Relaxed structures from a DFT study of I on Ge's site in Ge (Fd-3m)

They can include metastable forms and reference structures, such as a clean host or a free molecule. Learned potentials proposed many of the starting structures, and made any amorphous part.

A periodic cell (Ge53I, charge +1), relaxed in HSE06:
54
Lattice="8.5147 -8.5147 0 8.5147 0 8.5147 0 -8.5147 8.5147" pbc="T T T"
Ge 4.958 -3.53 2.105
Ge 7.503 -6.094 2.31
Ge 2.384 -0.986 2.302
Ge 3.539 -4.95 3.519
Ge 9.188 -10.676 3.554
Ge 6.33 -7.815 3.554
Ge 7.796 -9.209 4.939
Ge 10.614 -6.391 4.9
Ge 4.961 -6.348 4.941
Ge 2.141 -3.528 4.939
Ge 7.79 -3.491 4.942
Ge 4.992 -0.699 4.936
Ge 9.174 -13.434 6.309
Ge 3.567 -7.828 6.313
Ge 6.37 -10.634 6.357
Ge 12.063 -10.609 6.358
Ge 9.214 -7.79 6.356
Ge 6.396 -4.94 6.359
Ge 2.317 -6.168 7.562
Ge 10.62 -3.565 7.749
Ge 7.797 -0.693 7.726
Ge 7.792 -12.04 7.774
Ge 4.964 -9.213 7.775
Ge 10.635 -9.203 7.762
Ge 7.801 -6.37 7.763
Ge 13.443 -6.389 7.75
Ge 4.997 -3.491 7.752
Ge 6.294 -13.421 9.149
Ge 3.582 -10.709 9.149
Ge 12.115 -13.402 9.2
Ge 9.214 -10.619 9.184
Ge 14.925 -10.595 9.199
Ge 6.386 -7.792 9.185
Ge 12.043 -7.789 9.199
Ge 9.216 -4.961 9.198
I 9.514 -15.991 9.568
Ge 10.627 -12.034 10.591
Ge 7.801 -9.205 10.596
Ge 13.462 -9.209 10.596
Ge 4.968 -6.378 10.588
Ge 10.639 -6.365 10.609
Ge 7.794 -3.544 10.596
Ge 14.884 -13.467 12.034
Ge 6.387 -10.616 12.019
Ge 12.054 -10.634 12.035
Ge 9.217 -7.787 12.021
Ge 12.104 -16.31 12.055
Ge 9.211 -13.408 12.064
Ge 13.469 -12.052 13.445
Ge 10.619 -9.217 13.426
Ge 7.786 -6.386 13.426
Ge 12.039 -13.484 14.842
Ge 14.898 -16.301 14.88
Ge 9.223 -10.621 14.884

A periodic cell (Ge53I, charge -1, net moment 2 μB), relaxed in HSE06:
54
Lattice="8.5147 -8.5147 0 8.5147 0 8.5147 0 -8.5147 8.5147" pbc="T T T"
Ge 4.92 -3.575 2.136
Ge 7.58 -6.144 2.22
Ge 2.324 -0.897 2.184
Ge 9.204 -10.633 3.498
Ge 6.366 -7.804 3.509
Ge 3.515 -4.977 3.601
Ge 7.8 -9.208 4.886
Ge 10.593 -6.416 4.888
Ge 4.951 -6.437 4.963
Ge 2.054 -3.534 4.953
Ge 7.784 -3.512 4.995
Ge 4.968 -0.704 4.985
Ge 6.37 -10.636 6.326
Ge 9.148 -13.463 6.397
Ge 12.048 -10.664 6.376
Ge 3.536 -7.857 6.405
Ge 9.196 -7.808 6.359
Ge 6.341 -4.956 6.38
Ge 2.863 -5.623 7.016
Ge 13.441 -6.403 7.749
Ge 7.755 -12.026 7.774
Ge 4.977 -9.255 7.773
Ge 10.628 -9.222 7.761
Ge 7.781 -6.379 7.763
Ge 10.608 -3.57 7.751
Ge 4.971 -3.517 7.829
Ge 7.824 -0.674 7.784
Ge 12.057 -13.456 9.25
Ge 6.284 -13.425 9.16
Ge 3.584 -10.726 9.162
Ge 9.191 -10.62 9.204
Ge 14.924 -10.596 9.196
Ge 6.379 -7.815 9.202
Ge 12.033 -7.801 9.208
Ge 9.205 -4.974 9.207
I 9.577 -15.891 9.475
Ge 10.612 -12.04 10.615
Ge 7.782 -9.22 10.643
Ge 13.472 -9.221 10.6
Ge 4.957 -6.393 10.61
Ge 10.637 -6.37 10.631
Ge 7.785 -3.536 10.599
Ge 14.883 -13.485 12.027
Ge 12.038 -10.635 12.033
Ge 12.094 -16.34 12.066
Ge 9.186 -13.413 12.084
Ge 6.357 -10.646 12.067
Ge 9.212 -7.793 12.057
Ge 13.452 -12.071 13.434
Ge 10.642 -9.216 13.457
Ge 7.787 -6.364 13.457
Ge 12.016 -13.508 14.841
Ge 14.914 -16.322 14.895
Ge 9.207 -10.608 14.899

A periodic cell (Ge53I, charge -1), relaxed in HSE06:
54
Lattice="8.5147 -8.5147 0 8.5147 0 8.5147 0 -8.5147 8.5147" pbc="T T T"
Ge 4.91 -3.579 2.129
Ge 7.609 -6.202 2.279
Ge 2.278 -0.875 2.268
Ge 9.152 -10.662 3.518
Ge 6.34 -7.856 3.522
Ge 3.496 -4.994 3.578
Ge 7.773 -9.234 4.924
Ge 10.607 -6.399 4.905
Ge 4.931 -6.434 4.956
Ge 2.057 -3.557 4.953
Ge 7.77 -3.517 4.971
Ge 4.971 -0.718 4.965
Ge 9.119 -13.486 6.371
Ge 6.342 -10.661 6.354
Ge 12.042 -10.664 6.36
Ge 3.512 -7.883 6.371
Ge 9.195 -7.81 6.35
Ge 6.337 -4.963 6.363
Ge 2.829 -5.655 7.027
Ge 13.436 -6.431 7.726
Ge 10.576 -3.572 7.727
Ge 7.743 -12.057 7.779
Ge 4.943 -9.261 7.777
Ge 10.62 -9.229 7.757
Ge 7.775 -6.386 7.757
Ge 5.023 -3.464 7.802
Ge 8.005 -0.486 7.878
Ge 14.992 -10.529 9.113
Ge 6.282 -13.478 9.166
Ge 12.128 -13.387 9.212
Ge 3.525 -10.722 9.165
Ge 9.185 -10.635 9.192
Ge 6.366 -7.822 9.19
Ge 12.028 -7.809 9.205
Ge 9.197 -4.98 9.204
I 9.838 -15.665 9.615
Ge 10.631 -12.032 10.6
Ge 13.479 -9.251 10.56
Ge 7.779 -9.224 10.623
Ge 4.968 -6.373 10.594
Ge 10.61 -6.397 10.626
Ge 7.756 -3.528 10.558
Ge 14.891 -13.481 12.018
Ge 6.353 -10.652 12.041
Ge 12.039 -10.627 12.023
Ge 12.118 -16.311 12.076
Ge 9.21 -13.399 12.084
Ge 9.193 -7.813 12.068
Ge 13.448 -12.072 13.419
Ge 10.604 -9.268 13.46
Ge 7.737 -6.398 13.458
Ge 12.026 -13.495 14.849
Ge 14.913 -16.389 14.924
Ge 9.131 -10.608 14.93

A periodic cell (Ge53I, charge +3), relaxed in DD-RSH-CAM:
54
Lattice="8.5147 -8.5147 0 8.5147 0 8.5147 0 -8.5147 8.5147" pbc="T T T"
Ge 4.971 -3.545 2.124
Ge 7.607 -6.203 2.349
Ge 2.319 -0.899 2.349
Ge 3.543 -4.971 3.519
Ge 9.14 -10.67 3.579
Ge 6.354 -7.895 3.581
Ge 4.985 -6.357 4.928
Ge 7.784 -3.558 4.931
Ge 2.157 -3.529 4.928
Ge 4.958 -0.731 4.933
Ge 7.801 -9.231 5.021
Ge 10.645 -6.382 5.014
Ge 9.187 -13.429 6.334
Ge 3.603 -7.844 6.335
Ge 6.374 -10.657 6.42
Ge 12.053 -10.627 6.379
Ge 9.225 -7.804 6.404
Ge 6.403 -4.976 6.379
Ge 2.39 -6.128 7.58
Ge 7.547 -0.962 7.591
Ge 7.828 -12.041 7.818
Ge 4.995 -9.201 7.819
Ge 10.642 -9.223 7.789
Ge 7.809 -6.384 7.789
Ge 13.454 -6.406 7.819
Ge 10.623 -3.566 7.819
Ge 4.973 -3.542 7.752
I 9.237 -16.306 9.081
Ge 6.362 -13.458 9.179
Ge 3.576 -10.664 9.18
Ge 9.231 -10.617 9.223
Ge 6.417 -7.796 9.224
Ge 12.034 -7.811 9.225
Ge 9.219 -4.99 9.224
Ge 12.124 -13.423 9.314
Ge 14.846 -10.696 9.323
Ge 10.64 -12.01 10.637
Ge 7.811 -9.22 10.626
Ge 13.418 -9.227 10.643
Ge 5.025 -6.387 10.638
Ge 10.641 -6.386 10.627
Ge 7.805 -3.606 10.642
Ge 6.396 -10.634 12.036
Ge 9.226 -7.803 12.035
Ge 12.095 -16.238 12.095
Ge 9.301 -13.454 12.092
Ge 14.894 -13.478 12.113
Ge 12.062 -10.653 12.112
Ge 13.478 -12.065 13.511
Ge 10.622 -9.201 13.455
Ge 7.827 -6.407 13.455
Ge 14.853 -16.277 14.856
Ge 12.067 -13.472 14.933
Ge 9.263 -10.689 14.854

A periodic cell (Ge53I, charge +2, net moment 1 μB), relaxed in DD-RSH-CAM:
54
Lattice="8.5147 -8.5147 0 8.5147 0 8.5147 0 -8.5147 8.5147" pbc="T T T"
Ge 4.97 -3.544 2.129
Ge 7.574 -6.149 2.332
Ge 2.366 -0.938 2.331
Ge 3.547 -4.968 3.536
Ge 9.179 -10.669 3.574
Ge 6.359 -7.852 3.575
Ge 4.974 -6.37 4.948
Ge 2.145 -3.541 4.948
Ge 7.793 -3.55 4.948
Ge 4.964 -0.721 4.949
Ge 7.809 -9.221 4.988
Ge 10.638 -6.39 4.988
Ge 9.183 -13.441 6.346
Ge 3.589 -7.846 6.348
Ge 6.384 -10.646 6.397
Ge 12.058 -10.635 6.384
Ge 9.224 -7.805 6.4
Ge 6.394 -4.97 6.384
Ge 2.336 -6.179 7.602
Ge 7.588 -0.927 7.585
Ge 7.816 -12.038 7.811
Ge 4.994 -9.212 7.811
Ge 10.644 -9.224 7.791
Ge 7.807 -6.383 7.79
Ge 13.458 -6.397 7.813
Ge 10.634 -3.568 7.812
Ge 4.967 -3.547 7.776
I 9.219 -16.325 9.151
Ge 6.349 -13.442 9.184
Ge 3.589 -10.678 9.184
Ge 9.228 -10.622 9.223
Ge 6.41 -7.799 9.223
Ge 12.041 -7.808 9.225
Ge 9.222 -4.986 9.224
Ge 12.099 -13.445 9.301
Ge 14.865 -10.678 9.299
Ge 10.633 -12.024 10.641
Ge 7.806 -9.224 10.63
Ge 13.442 -9.216 10.642
Ge 5.008 -6.395 10.641
Ge 10.648 -6.381 10.631
Ge 7.814 -3.585 10.641
Ge 9.226 -7.803 12.035
Ge 12.093 -16.272 12.091
Ge 9.27 -13.452 12.091
Ge 14.896 -13.475 12.092
Ge 6.393 -10.635 12.051
Ge 12.067 -10.649 12.092
Ge 10.63 -9.208 13.449
Ge 7.82 -6.4 13.449
Ge 13.481 -12.064 13.498
Ge 14.862 -16.277 14.861
Ge 12.063 -13.48 14.913
Ge 9.267 -10.682 14.859

A periodic cell (Ge53I, charge +1), relaxed in DD-RSH-CAM:
54
Lattice="8.5147 -8.5147 0 8.5147 0 8.5147 0 -8.5147 8.5147" pbc="T T T"
Ge 4.97 -3.518 2.105
Ge 7.544 -6.085 2.295
Ge 2.4 -0.945 2.291
Ge 9.213 -10.647 3.547
Ge 6.359 -7.793 3.547
Ge 3.55 -4.939 3.523
Ge 7.813 -9.194 4.935
Ge 4.967 -6.35 4.939
Ge 10.627 -6.376 4.933
Ge 2.14 -3.523 4.94
Ge 7.799 -3.508 4.943
Ge 4.978 -0.689 4.941
Ge 9.179 -13.427 6.33
Ge 3.576 -7.822 6.333
Ge 6.387 -10.618 6.353
Ge 12.065 -10.613 6.365
Ge 9.22 -7.784 6.369
Ge 6.391 -4.938 6.366
Ge 2.29 -6.196 7.593
Ge 7.649 -0.841 7.583
Ge 7.8 -12.019 7.776
Ge 4.986 -9.204 7.776
Ge 10.642 -9.201 7.768
Ge 7.804 -6.361 7.767
Ge 13.457 -6.365 7.778
Ge 4.973 -3.515 7.773
Ge 10.641 -3.546 7.777
Ge 6.332 -13.409 9.166
Ge 3.596 -10.67 9.165
Ge 9.22 -10.607 9.194
Ge 6.398 -7.782 9.193
Ge 12.045 -7.782 9.198
Ge 9.224 -4.957 9.198
I 9.23 -16.284 9.272
Ge 12.086 -13.434 9.252
Ge 14.891 -10.628 9.25
Ge 10.626 -12.017 10.613
Ge 7.798 -9.204 10.606
Ge 13.46 -9.185 10.615
Ge 4.989 -6.377 10.614
Ge 10.652 -6.352 10.61
Ge 7.82 -3.543 10.614
Ge 14.895 -13.451 12.047
Ge 6.389 -10.613 12.037
Ge 12.065 -10.625 12.046
Ge 9.225 -7.78 12.009
Ge 12.097 -16.285 12.065
Ge 9.233 -13.419 12.068
Ge 10.637 -9.191 13.418
Ge 7.812 -6.368 13.417
Ge 13.476 -12.042 13.459
Ge 14.879 -16.252 14.85
Ge 12.053 -13.467 14.867
Ge 9.269 -10.639 14.851

A periodic cell (Ge53I, net moment 1 μB), relaxed in DD-RSH-CAM with forces of up to 0.15 eV/Å left:
54
Lattice="8.5147 -8.5147 0 8.5147 0 8.5147 0 -8.5147 8.5147" pbc="T T T"
I 8.737 -8.312 1.267
Ge 4.991 -3.523 2.119
Ge 7.558 -6.083 2.333
Ge 2.436 -0.975 2.348
Ge 3.565 -4.949 3.548
Ge 9.237 -10.713 3.593
Ge 6.323 -7.786 3.583
Ge 7.838 -9.189 4.913
Ge 10.66 -6.365 4.944
Ge 4.92 -6.389 4.989
Ge 2.124 -3.601 4.997
Ge 7.815 -3.523 4.971
Ge 4.989 -0.695 4.974
Ge 6.422 -10.606 6.349
Ge 12.067 -10.649 6.37
Ge 9.242 -7.785 6.37
Ge 6.378 -4.961 6.367
Ge 9.293 -13.531 6.458
Ge 3.499 -7.732 6.452
Ge 7.59 -0.93 7.565
Ge 7.861 -12.022 7.743
Ge 5.005 -9.165 7.741
Ge 10.659 -9.213 7.772
Ge 7.814 -6.368 7.772
Ge 13.491 -6.36 7.795
Ge 4.902 -3.612 7.782
Ge 10.665 -3.538 7.795
Ge 1.93 -6.583 7.938
Ge 11.971 -13.57 9.152
Ge 6.385 -13.384 9.157
Ge 14.814 -10.73 9.2
Ge 3.645 -10.645 9.154
Ge 9.241 -10.617 9.216
Ge 6.409 -7.785 9.216
Ge 12.065 -7.786 9.206
Ge 9.24 -4.964 9.207
Ge 10.685 -12.048 10.585
Ge 7.826 -9.2 10.63
Ge 13.484 -9.21 10.604
Ge 10.664 -6.364 10.629
Ge 4.977 -6.344 10.585
Ge 7.816 -3.547 10.607
Ge 14.918 -13.475 12.049
Ge 12.072 -10.624 12.045
Ge 12.133 -16.269 12.07
Ge 9.273 -13.406 12.069
Ge 6.409 -10.616 12.063
Ge 9.245 -7.782 12.057
Ge 13.508 -12.036 13.45
Ge 10.7 -9.169 13.461
Ge 7.859 -6.332 13.464
Ge 14.915 -16.248 14.859
Ge 12.088 -13.455 14.882
Ge 9.298 -10.632 14.851

A periodic cell (Ge53I, charge -2, net moment 1 μB), relaxed in DD-RSH-CAM:
54
Lattice="8.5147 -8.5147 0 8.5147 0 8.5147 0 -8.5147 8.5147" pbc="T T T"
Ge 4.978 -3.581 2.075
I 9.144 -7.711 2.162
Ge 2.46 -1.056 2.346
Ge 7.25 -5.84 2.587
Ge 3.547 -4.983 3.538
Ge 9.242 -10.783 3.602
Ge 6.216 -7.811 3.64
Ge 7.819 -9.221 4.887
Ge 10.63 -6.421 4.887
Ge 2.13 -3.645 5.027
Ge 5.053 -0.736 5.029
Ge 4.847 -6.398 5.062
Ge 7.8 -3.447 5.067
Ge 6.399 -10.652 6.306
Ge 9.248 -13.62 6.401
Ge 12.095 -10.695 6.397
Ge 3.412 -7.814 6.424
Ge 9.218 -7.814 6.356
Ge 6.339 -4.941 6.402
Ge 7.844 -12.073 7.696
Ge 4.968 -9.219 7.706
Ge 13.479 -6.438 7.699
Ge 10.617 -3.566 7.709
Ge 10.649 -9.244 7.754
Ge 7.79 -6.388 7.76
Ge 1.708 -6.814 7.913
Ge 4.959 -3.561 7.911
Ge 8.217 -0.299 7.923
Ge 11.877 -13.676 9.017
Ge 15.078 -10.471 9.014
Ge 6.342 -13.449 9.079
Ge 3.61 -10.724 9.107
Ge 9.214 -10.661 9.185
Ge 6.372 -7.828 9.185
Ge 12.064 -7.808 9.187
Ge 9.227 -4.97 9.188
Ge 10.643 -12.137 10.531
Ge 13.537 -9.239 10.534
Ge 4.899 -6.398 10.534
Ge 7.796 -3.496 10.535
Ge 7.796 -9.242 10.605
Ge 10.638 -6.397 10.607
Ge 14.88 -13.479 11.931
Ge 12.076 -10.674 11.942
Ge 9.219 -7.822 12.041
Ge 12.195 -16.363 12.119
Ge 6.386 -10.668 12.051
Ge 9.221 -13.326 12.165
Ge 13.48 -12.081 13.391
Ge 10.669 -9.28 13.4
Ge 7.762 -6.365 13.393
Ge 12.052 -13.509 14.826
Ge 15.022 -16.366 14.92
Ge 9.199 -10.524 14.954

A periodic cell (Ge53I, charge -3), relaxed in DD-RSH-CAM:
54
Lattice="8.5147 -8.5147 0 8.5147 0 8.5147 0 -8.5147 8.5147" pbc="T T T"
Ge 5.073 -3.678 2.108
Ge 2.312 -0.906 2.135
I 9.008 -7.561 2.165
Ge 7.011 -5.596 2.795
Ge 9.275 -10.721 3.547
Ge 6.244 -7.8 3.634
Ge 3.559 -4.997 3.565
Ge 7.823 -9.228 4.875
Ge 10.642 -6.425 4.88
Ge 2.122 -3.61 4.988
Ge 5.024 -0.727 4.99
Ge 4.834 -6.445 5.09
Ge 7.842 -3.439 5.094
Ge 6.409 -10.65 6.299
Ge 9.284 -13.62 6.381
Ge 12.101 -10.698 6.391
Ge 9.225 -7.821 6.353
Ge 6.346 -4.952 6.392
Ge 3.409 -7.838 6.465
Ge 7.845 -12.09 7.665
Ge 4.958 -9.265 7.73
Ge 13.499 -6.442 7.663
Ge 10.655 -3.556 7.728
Ge 10.654 -9.25 7.761
Ge 7.794 -6.396 7.764
Ge 1.712 -6.809 7.94
Ge 4.969 -3.573 7.902
Ge 8.213 -0.299 7.957
Ge 11.888 -13.675 9.014
Ge 6.438 -13.546 9.042
Ge 15.076 -10.484 9.011
Ge 3.643 -10.766 9.186
Ge 9.212 -10.683 9.178
Ge 6.369 -7.841 9.182
Ge 12.086 -7.804 9.176
Ge 9.238 -4.971 9.183
Ge 10.643 -12.155 10.54
Ge 13.555 -9.236 10.539
Ge 4.895 -6.409 10.541
Ge 7.809 -3.493 10.539
Ge 7.792 -9.26 10.607
Ge 10.655 -6.394 10.607
Ge 14.891 -13.489 11.922
Ge 12.075 -10.671 11.938
Ge 9.229 -7.833 12.031
Ge 12.133 -16.395 12.069
Ge 6.398 -10.686 12.076
Ge 9.215 -13.359 12.163
Ge 13.487 -12.085 13.383
Ge 10.672 -9.285 13.416
Ge 7.776 -6.375 13.393
Ge 12.054 -13.516 14.82
Ge 15.027 -16.4 14.899
Ge 9.214 -10.52 14.995

A periodic cell (Ge53I, charge +1, net moment 2 μB), relaxed in DD-RSH-CAM:
54
Lattice="8.5147 -8.5147 0 8.5147 0 8.5147 0 -8.5147 8.5147" pbc="T T T"
Ge 4.957 -3.529 2.1
Ge 7.519 -6.108 2.327
Ge 2.367 -0.967 2.314
Ge 3.536 -4.953 3.522
Ge 9.166 -10.676 3.553
Ge 6.329 -7.837 3.556
Ge 4.961 -6.351 4.947
Ge 10.613 -6.392 4.906
Ge 2.137 -3.528 4.944
Ge 7.809 -3.494 4.949
Ge 4.991 -0.68 4.946
Ge 7.795 -9.211 4.952
Ge 9.159 -13.441 6.314
Ge 3.563 -7.844 6.319
Ge 6.363 -10.642 6.355
Ge 12.072 -10.609 6.358
Ge 9.216 -7.788 6.362
Ge 6.395 -4.93 6.361
Ge 2.355 -6.132 7.531
Ge 13.445 -6.395 7.749
Ge 10.614 -3.564 7.748
Ge 7.775 -0.721 7.699
Ge 7.796 -12.029 7.779
Ge 4.977 -9.211 7.779
Ge 10.638 -9.207 7.759
Ge 7.798 -6.366 7.758
Ge 5.01 -3.477 7.763
Ge 6.311 -13.435 9.142
Ge 3.567 -10.691 9.14
Ge 12.13 -13.39 9.21
Ge 9.215 -10.609 9.191
Ge 14.929 -10.59 9.216
Ge 6.395 -7.788 9.189
Ge 12.038 -7.789 9.196
Ge 9.216 -4.966 9.196
I 9.486 -16.011 9.499
Ge 10.629 -12.031 10.588
Ge 7.791 -9.211 10.606
Ge 13.454 -9.213 10.592
Ge 4.972 -6.377 10.587
Ge 10.637 -6.368 10.609
Ge 7.79 -3.553 10.592
Ge 14.883 -13.468 12.033
Ge 6.382 -10.62 12.041
Ge 12.053 -10.635 12.034
Ge 9.215 -7.79 12.018
Ge 12.104 -16.286 12.061
Ge 9.236 -13.409 12.068
Ge 13.461 -12.059 13.443
Ge 10.618 -9.218 13.419
Ge 7.784 -6.389 13.418
Ge 12.036 -13.487 14.85
Ge 14.903 -16.296 14.875
Ge 9.229 -10.619 14.875

A periodic cell (Ge53I, charge +1), relaxed in DD-RSH-CAM:
54
Lattice="8.5147 -8.5147 0 8.5147 0 8.5147 0 -8.5147 8.5147" pbc="T T T"
Ge 4.958 -3.53 2.104
Ge 7.498 -6.097 2.31
Ge 2.38 -0.991 2.301
Ge 3.542 -4.947 3.52
Ge 9.187 -10.676 3.557
Ge 6.331 -7.816 3.557
Ge 7.794 -9.212 4.941
Ge 10.613 -6.392 4.896
Ge 4.962 -6.347 4.94
Ge 2.142 -3.527 4.939
Ge 7.787 -3.487 4.943
Ge 4.995 -0.701 4.937
Ge 9.173 -13.433 6.308
Ge 3.568 -7.828 6.312
Ge 6.369 -10.634 6.362
Ge 12.062 -10.608 6.356
Ge 9.213 -7.79 6.354
Ge 6.396 -4.941 6.358
Ge 2.318 -6.166 7.553
Ge 5.001 -3.487 7.749
Ge 7.81 -0.679 7.743
Ge 7.791 -12.043 7.775
Ge 4.961 -9.214 7.776
Ge 10.634 -9.203 7.761
Ge 7.801 -6.371 7.762
Ge 13.441 -6.388 7.752
Ge 10.621 -3.568 7.75
Ge 6.293 -13.422 9.149
Ge 3.581 -10.711 9.15
Ge 12.115 -13.403 9.198
Ge 9.213 -10.62 9.182
Ge 14.928 -10.591 9.205
Ge 6.385 -7.793 9.183
Ge 12.041 -7.789 9.2
Ge 9.216 -4.963 9.199
I 9.509 -15.998 9.556
Ge 10.625 -12.036 10.589
Ge 7.8 -9.206 10.594
Ge 13.461 -9.208 10.599
Ge 4.967 -6.379 10.587
Ge 10.642 -6.362 10.611
Ge 7.796 -3.546 10.599
Ge 14.881 -13.468 12.034
Ge 6.386 -10.617 12.015
Ge 12.053 -10.637 12.036
Ge 9.218 -7.786 12.017
Ge 12.104 -16.313 12.052
Ge 9.208 -13.407 12.062
Ge 13.469 -12.051 13.447
Ge 10.621 -9.214 13.424
Ge 7.789 -6.385 13.423
Ge 12.038 -13.486 14.84
Ge 14.902 -16.295 14.886
Ge 9.23 -10.616 14.89

A periodic cell (Ge53I, charge -1, net moment 2 μB), relaxed in DD-RSH-CAM:
54
Lattice="8.5147 -8.5147 0 8.5147 0 8.5147 0 -8.5147 8.5147" pbc="T T T"
Ge 4.918 -3.577 2.139
Ge 7.587 -6.153 2.211
Ge 2.315 -0.891 2.175
Ge 9.201 -10.63 3.495
Ge 6.369 -7.808 3.506
Ge 3.513 -4.979 3.608
Ge 7.801 -9.207 4.887
Ge 10.589 -6.419 4.881
Ge 4.952 -6.443 4.965
Ge 2.049 -3.533 4.955
Ge 7.784 -3.51 5
Ge 4.969 -0.705 4.988
Ge 6.37 -10.636 6.325
Ge 9.144 -13.467 6.404
Ge 12.046 -10.665 6.378
Ge 3.531 -7.859 6.412
Ge 9.197 -7.808 6.359
Ge 6.339 -4.958 6.381
Ge 2.867 -5.619 7.014
Ge 13.44 -6.405 7.745
Ge 10.607 -3.571 7.746
Ge 7.753 -12.025 7.778
Ge 4.978 -9.256 7.777
Ge 10.629 -9.22 7.76
Ge 7.783 -6.378 7.761
Ge 4.971 -3.517 7.83
Ge 7.84 -0.658 7.803
Ge 6.282 -13.429 9.157
Ge 3.58 -10.728 9.159
Ge 9.192 -10.617 9.204
Ge 14.929 -10.592 9.197
Ge 6.382 -7.814 9.201
Ge 12.034 -7.8 9.207
Ge 9.206 -4.974 9.207
Ge 12.056 -13.457 9.257
I 9.602 -15.872 9.435
Ge 10.607 -12.04 10.617
Ge 7.781 -9.221 10.644
Ge 13.47 -9.221 10.6
Ge 4.957 -6.398 10.611
Ge 10.639 -6.368 10.629
Ge 7.784 -3.538 10.598
Ge 14.883 -13.487 12.028
Ge 12.037 -10.636 12.034
Ge 12.092 -16.343 12.066
Ge 9.183 -13.415 12.084
Ge 6.356 -10.647 12.069
Ge 9.213 -7.792 12.055
Ge 13.45 -12.074 13.436
Ge 10.638 -9.216 13.458
Ge 7.787 -6.368 13.457
Ge 12.012 -13.513 14.838
Ge 14.922 -16.325 14.902
Ge 9.204 -10.599 14.908

A periodic cell (Ge53I, charge -1), relaxed in DD-RSH-CAM:
54
Lattice="8.5147 -8.5147 0 8.5147 0 8.5147 0 -8.5147 8.5147" pbc="T T T"
Ge 4.911 -3.576 2.134
Ge 2.272 -0.872 2.243
Ge 7.61 -6.208 2.255
Ge 9.155 -10.662 3.508
Ge 6.341 -7.852 3.514
Ge 3.497 -4.993 3.586
Ge 7.779 -9.229 4.915
Ge 10.601 -6.404 4.885
Ge 4.931 -6.44 4.96
Ge 2.05 -3.557 4.956
Ge 7.757 -3.512 4.981
Ge 4.975 -0.729 4.974
Ge 6.346 -10.657 6.342
Ge 9.197 -7.808 6.347
Ge 9.113 -13.491 6.376
Ge 12.036 -10.667 6.367
Ge 3.505 -7.888 6.377
Ge 6.333 -4.968 6.372
Ge 2.844 -5.64 7.019
Ge 13.425 -6.433 7.718
Ge 10.576 -3.585 7.718
Ge 7.74 -12.053 7.78
Ge 4.946 -9.265 7.777
Ge 10.619 -9.224 7.761
Ge 7.779 -6.388 7.761
Ge 5.026 -3.46 7.811
Ge 8.026 -0.464 7.898
Ge 15.002 -10.519 9.115
Ge 6.269 -13.477 9.157
Ge 12.129 -13.383 9.224
Ge 3.525 -10.735 9.156
Ge 9.184 -10.633 9.194
Ge 6.368 -7.823 9.191
Ge 12.029 -7.808 9.21
Ge 9.199 -4.98 9.209
I 9.861 -15.642 9.582
Ge 10.626 -12.029 10.608
Ge 13.478 -9.255 10.561
Ge 7.786 -9.217 10.627
Ge 4.97 -6.378 10.601
Ge 10.612 -6.395 10.631
Ge 7.752 -3.531 10.558
Ge 14.894 -13.485 12.023
Ge 6.357 -10.647 12.036
Ge 12.037 -10.624 12.028
Ge 12.119 -16.328 12.073
Ge 9.191 -13.396 12.081
Ge 9.197 -7.809 12.077
Ge 13.449 -12.073 13.415
Ge 10.598 -9.275 13.468
Ge 7.731 -6.405 13.467
Ge 12.022 -13.502 14.83
Ge 14.914 -16.394 14.938
Ge 9.127 -10.609 14.945

A periodic cell (Ge53I, charge +1), relaxed in HSE06 with forces of up to 0.12 eV/Å left:
54
Lattice="8.5147 -8.5147 0 8.5147 0 8.5147 0 -8.5147 8.5147" pbc="T T T"
Ge 4.994 -3.545 2.106
Ge 7.587 -6.089 2.297
Ge 2.425 -0.946 2.277
Ge 9.255 -10.669 3.543
Ge 6.388 -7.799 3.544
Ge 3.575 -4.966 3.525
Ge 7.846 -9.208 4.925
Ge 4.984 -6.377 4.944
Ge 10.666 -6.393 4.942
Ge 2.161 -3.555 4.941
Ge 7.825 -3.542 4.937
Ge 4.993 -0.716 4.935
Ge 9.21 -13.462 6.344
Ge 3.593 -7.845 6.346
Ge 6.425 -10.629 6.353
Ge 12.09 -10.643 6.365
Ge 9.253 -7.804 6.371
Ge 6.414 -4.963 6.363
Ge 7.643 -0.906 7.529
Ge 2.273 -6.264 7.641
Ge 7.831 -12.037 7.777
Ge 5.014 -9.224 7.778
Ge 10.673 -9.223 7.768
Ge 7.829 -6.382 7.765
Ge 13.502 -6.386 7.786
Ge 4.983 -3.558 7.769
Ge 10.678 -3.563 7.785
Ge 6.372 -13.423 9.178
Ge 3.63 -10.683 9.18
Ge 14.907 -10.664 9.234
Ge 9.257 -10.63 9.201
Ge 6.426 -7.801 9.198
Ge 12.083 -7.805 9.2
Ge 9.255 -4.979 9.196
I 9.155 -16.385 9.268
Ge 12.097 -13.47 9.258
Ge 10.663 -12.036 10.622
Ge 7.825 -9.229 10.606
Ge 13.501 -9.205 10.611
Ge 5.013 -6.398 10.618
Ge 10.678 -6.379 10.608
Ge 7.852 -3.558 10.607
Ge 14.93 -13.471 12.043
Ge 6.416 -10.64 12.039
Ge 12.109 -10.644 12.05
Ge 9.256 -7.807 12.015
Ge 12.123 -16.308 12.064
Ge 9.275 -13.44 12.074
Ge 10.671 -9.219 13.419
Ge 7.839 -6.39 13.417
Ge 13.515 -12.063 13.463
Ge 14.897 -16.284 14.834
Ge 9.3 -10.681 14.835
Ge 12.094 -13.486 14.881
